Simulation summary

formula  symmetry  expt.  theory  result
ScMg2  Cmcm  -  SCAN+rVV10  density of electronic states g(E) within roughly 0.2 eV on either side of the Fermi level 0.702 states/eV per atom
In4Al3N7  R3m, #160  -  SOGGA11  conduction-band effective mass 0.12 m0
C15 NbCr2  Fd-3m, #227  volume = 14.13 Å³/atom (diffraction)  PET-OMat-S (machine-learned potential)  V/N 14 Å3/atom
KAlSiO4  I-4, #82  -  SevenNet-0+D3(BJ) (machine-learned potential)  lowest q = 0 optical phonon frequency ν_opt (minus sign if imaginary) 83.08 cm⁻¹